First-principles data

Calculations on orthorhombic CuCaOS in Pmmm with SevenNet-0 (machine-learned potential) yield an atomic volume of 16.0 A^3/atom. Calculations on rhombohedral Mg$_2$AsF in R$\bar{3}$m (under 10 GPa pressure) with DFT (PBEsol) (remark: doubtful) yield an a-axis length of 4.693 Å. Calculations on cubic Pb$_2$CaLi in F$\bar{4}$3m with DFT (PBEsol) yield a formation energy of -0.29 eV per atom. With r2SCAN meta-GGA, we obtain for orthorhombic AlIn$_3$P$_3$As in Amm2 a density of states within about 0.2 eV of the Fermi energy of 0.484 states/eV per atom. As measured, unstrained GaN (wurtzite, P63mc) has a band gap of 3.5 eV (300 K). Calculations on wurtzite GaN (ε_[11$\bar{2}$0] = +1.5%, uniaxial) with HSE06@PBE yield a calculated electronic band gap of 3.11 eV. Calculations on Zr3HfO8 in P4/mmm (at 3 GPa) with HSE06@PBE yield a calculated electronic band gap of 5.41 eV. With DFT (PBE), we obtain for orthorhombic Sn$_6$Mn$_4$Cr$_2$Ho in Cmm2 an a-axis length of 5.417 Å, a b-axis lattice constant of 9.494 Å and a c lattice constant of 9.029 Å. When Cd0.5Zn0.5S0.5Se0.5 (wurtzite, P63mc) is measured, the band gap is 2.45 eV (film, 300 K, optical transmission). With HSE06@PBE, we obtain for trigonal ZnCdSSe in P3m1 ((0001) biaxial strain, ε = +0.5%) a calculated electronic band gap of 1.99 eV. Calculations on rhombohedral Zn$_3$Cd$_2$Mg$_2$S$_7$ in R3m with SevenNet-0+D3(BJ) (machine-learned potential) yield a C44 of 18.39 GPa, a Voigt-Reuss-Hill Poisson ratio ν$_{VRH}$ of 0.349, a longitudinal acoustic velocity (polycrystalline average) of 4.969 km s⁻¹, a transverse acoustic velocity v$_T$ in polycrystalline form of 2.392 km s⁻¹ and an elastic-constant Debye temperature T$_D$ of 286.5 K. Calculations on orthorhombic Ag$_4$NbTaSc$_2$ in Pmm2 with DFT (PBEsol) yield an a-axis length of 2.881 Å, a b-axis lattice constant of 4.774 Å, a c lattice constant of 10.29 Å, a mass density of 9.330 g cm⁻³ and an avg. NN distance r$_{NN}$ of 2.879 Å. Calculations on tetragonal ZrPb$_3$O$_5$ in I4/mcm (under 6 GPa pressure) with DFT (PBEsol) yield a dilatation ΔV/V of -6.874 %. With PET-OMat-S (machine-learned potential), we obtain for rhombohedral GaSc$_3$Y$_3$N$_7$ in R3m a lowest optical phonon frequency at Γ (imaginary shown as negative) of 59.27 cm^-1. When InPS4 (I-4) is measured, the band gap is 3.44 eV. With HSE06@PBE, we obtain for tetragonal InPS$_4$ in I$\bar{4}$ a calculated electronic band gap of 3.33 eV. With r2SCAN meta-GGA, we obtain for a two-dimensional crystal of MoSSe (in-plane ε$_{xx}$ = ε$_{yy}$ = +1%) a strain energy of 2.653 meV atom⁻¹ and an average in-plane stress σ$_{2D}$ (+ tensile, − compressive) of 1.523 N/m. Calculations on InGaSb2 in P3m1 (-1.5% uniaxial strain along [0001]) with PET-OMAD-S+D3(BJ) (machine-learned potential) yield an atomic volume of 30.2 A^3/atom. With DFT (PBE), we obtain for monoclinic GaScO$_3$ in C2/m (remark: doubtful) a directionally averaged hole effective mass (harmonic mean) of 1.406 m_0.